{"compound": "Na2CuAs", "space_group": "P6_3/mmc, No. 194", "method": "r2SCAN", "calculated band gap [eV]": 0.00}
{"compound": "Hg3Te2Cl2", "space_group": "I2_13, No. 199", "observed": "band gap = 2.63 eV (295 K, absorption edge)", "method": "HSE06", "calculated band gap [eV]": 2.95}
{"compound": "CoGe2", "space_group": "Cmce, No. 64", "method": "r2SCAN", "centre of the filled Co d states [eV]": -1.82}
{"compound": "Bi2CdSe4", "space_group": "C2/m", "method": "r²SCAN+rVV10", "calculated least direct gap [eV]": 1.39}